{"compound": "CaC2-type LaC2 (100)", "system": "7.8 Å thin film", "method": "GGA-PBE", "remark": "doubtful: it includes the strain energy of another functional's geometry", "E_surf [J/m^2]": 1.2}
{"compound": "Na4ZrCO6 (100)", "space_group": "C2", "system": "4.7 Å thin film", "method": "PET-MAD-S 1.6+D3(BJ) (machine-learned potential)", "E_surf [J/m^2]": 0.8}
{"compound": "Sn3SSe5", "system": "bismuth atom occupying a selenium lattice site (site 3 of 5) in a sheet, substitution level 1/15", "method": "GGA-PBEsol", "computed energy gap between occupied and unoccupied states [eV]": 0.000}
{"compound": "orthorhombic MgSiN2 (100)", "space_group": "Pna21", "system": "13.2 Å thin film", "method": "PBE+D3", "ionisation energy [eV]": 4.9}
{"compound": "AuCu3-type YIn3", "space_group": "Pm-3m", "experiment": "band gap 0 eV (L1_2, a metal, no gap)", "method": "WC", "computed electronic band gap [eV]": 0.0}
{"compound": "HfPtSeSTe2", "system": "nanosheet", "method": "rev-vdW-DF2", "remark": "doubtful", "electron work function [eV]": 4.6}
{"compound": "CoAl3", "space_group": "R-3m", "system": "(11-20) surface, 8.4 Å film", "method": "GGA-PBEsol", "density of states within about 0.2 eV of the Fermi energy [states/eV per atom]": 0.699, "spin polarization near the Fermi level [%]": -34.43, "highest spin magnetic moment among all atomic sites [Bohr magnetons]": 1.067}
{"compound": "HfTaV4", "space_group": "F-43m", "system": "molybdenum atom occupying a tantalum lattice site, substitution level 1/4", "method": "GGA-PBE", "remark": "doubtful", "density of states within about 0.4 eV of the Fermi energy [states/eV per atom]": 1.388}
{"compound": "δ-TiH2 (111)", "system": "23.0 Å thin film", "method": "GGA-PBE", "E_surf [J/m^2]": 1.3}
{"compound": "MnBi2Se4", "space_group": "P-1", "system": "neutral bismuth-on-manganese antisite defect (site 1 of 2), 28 atoms per supercell", "method": "GGA-PBEsol", "remark": "not the ground state; doubtful: the moment doesn't fit the electron count, so bands are partly filled on this k-mesh", "total spin moment m_s of the cell [Bohr magnetons]": 14.49, "highest spin magnetic moment among all atomic sites [Bohr magnetons]": 4.063}
{"compound": "Sr3Sc2Cu2O5S2", "space_group": "I4/mmm", "experiment": "a = 4.07, c = 26.02 Å (powder X-ray diffraction)", "method": "GGA-PBEsol", "lattice parameter a [Å]": 4.041, "c lattice constant [Å]": 25.56}
{"compound": "Al5PAs3Sb (11-20)", "space_group": "R3m", "system": "4.0 Å thin film", "method": "revTPSS", "ionisation energy [eV]": 5.7}
{"compound": "WNbSi4 (001)", "space_group": "I41/amd", "system": "8.0 Å thin film", "method": "r²SCAN", "density of states within about 0.2 eV of the Fermi energy [states/eV per atom]": 0.376}
{"compound": "CuAu-type NiPt", "experiment": "NiPt (disordered, Fm-3m): saturation moment per atom 0.25 μB (disordered, vibrating sample magnetometer)", "method": "GGA-PBEsol", "magnetic moment [μ_B/atom]": 0.5}
{"compound": "ZrTi4N5", "space_group": "I4/m", "system": "neutral O interstitial, 30-atom cell", "method": "GGA-PBEsol", "density of states within about 0.4 eV of the Fermi energy [states/eV per atom]": 0.375}
{"compound": "Na6PBi", "space_group": "P-6m2", "system": "neutral sodium vacancy (11-fold site), 24 atoms per supercell", "method": "PBE+D3(BJ)", "remark": "doubtful", "total spin moment m_s of the cell [Bohr magnetons]": 0.259, "highest spin magnetic moment among all atomic sites [Bohr magnetons]": 0.038}
{"compound": "Ga6P3AsSb2", "space_group": "Pm", "system": "Si substituting for P (site 2 of 3), 1 in 6", "method": "GGA-PBE", "computed energy gap between occupied and unoccupied states [eV]": 0.000}
{"compound": "Bi2Sb2Se3Te3", "space_group": "R3m", "system": "As substituting for Te (site 2 of 3), 1 in 12", "method": "r2SCAN+D3(BJ)", "ΔE_sub [eV]": 0.9}
{"compound": "PbSbS2Br (100)", "space_group": "C2/m", "system": "6.8 Å thin film", "method": "PBE0@PBE", "ionisation energy [eV]": 6.1}
{"compound": "Sr4Bi3", "space_group": "I-43d", "system": "neutral bismuth self-interstitial, 28 atoms per supercell", "method": "rSCAN", "density of states within about 0.4 eV of the Fermi energy [states/eV per atom]": 0.269}
{"compound": "GaBAs2", "space_group": "R3m", "system": "cadmium atom occupying a gallium lattice site, substitution level 1/7", "method": "GGA-PBEsol", "remark": "doubtful", "⟨d⟩ from the doped site to its 4 NNs [Å]": 2.487, "relative change in volume per atom [%]": 0.548}
{"compound": "GeSb2SeTe3", "space_group": "R3m", "method": "HSE", "computed electronic band gap [eV]": 0.5}
{"compound": "Zn6Se2STe3", "space_group": "P31m", "method": "vdW-DF-cx", "remark": "doubtful: the gap is so narrow that the bands may be inverted", "reciprocal of the direction-averaged inverse hole effective mass [m_0]": 0.179}
{"compound": "In2Ga2PAs3", "space_group": "Pmm2", "method": "PET-OMat-S (machine-learned potential)", "shear modulus (VRH average) [GPa]": 31.19, "isotropic Young's modulus in the Voigt–Reuss–Hill (VRH) scheme [GPa]": 78.74, "Poisson's ratio from the Hill-averaged bulk and shear moduli": 0.262, "calculated Vickers hardness (empirical relation) [GPa]": 4.709, "speed of sound (longitudinal, polycrystalline) [km/s]": 4.392, "polycrystalline transverse sound velocity [km/s]": 2.493}
{"compound": "3R-NbS2", "space_group": "R3m", "system": "nanosheet, 1 layer thick", "method": "PBE+D3(BJ)", "mean NN distance [Å]": 2.471, "z_max − z_min of the atomic positions [Å]": 3.132, "lattice parameter a [Å]": 3.311}
{"compound": "10H-PbI2", "space_group": "P3m1", "system": "nanosheet, 3L", "method": "PBE0@PBE", "ionisation energy [eV]": 7.0}
{"compound": "AgCuS", "space_group": "Cmcm", "system": "(010) surface, 10.1 Å film", "experiment": "bulk AgCuS (room-temperature orthorhombic (beta), Cmc21): band gap 0.9 eV (optical diffuse reflectance)", "method": "GGA-PBEsol", "computed electronic band gap [eV]": 0.3}
{"compound": "HfTiB4", "space_group": "P6/mmm", "method": "DFT-LDA", "density of states within about 0.4 eV of the Fermi energy [states/eV per atom]": 0.130}
{"compound": "Cd2SeS", "space_group": "R3m", "method": "PET-OMAD-S (machine-learned potential)", "volume per atom [Å^3/atom]": 26}
{"compound": "4H-SiC", "space_group": "P63mc", "system": "boron atom occupying a carbon lattice site (site 1 of 2), substitution level 1/16", "method": "LAK", "remark": "doubtful: it includes the strain energy of another functional's geometry", "ΔE_sub [eV]": 2.5}
{"compound": "rock-salt PbTe", "space_group": "Fm-3m", "experiment": "band gap 0.31 eV (rock salt, 300 K)", "method": "GGA-PBEsol", "computed largest energy gap near the Fermi level [eV]": 0.755, "computed energy gap between occupied and unoccupied states [eV]": 0.755}
{"compound": "YCuZnP2", "space_group": "P3m1", "system": "Hf substituting for Y, 1 in 6", "method": "DFT-LDA", "remark": "doubtful", "total spin moment m_s of the cell [Bohr magnetons]": 0.276, "highest spin magnetic moment among all atomic sites [Bohr magnetons]": 0.071}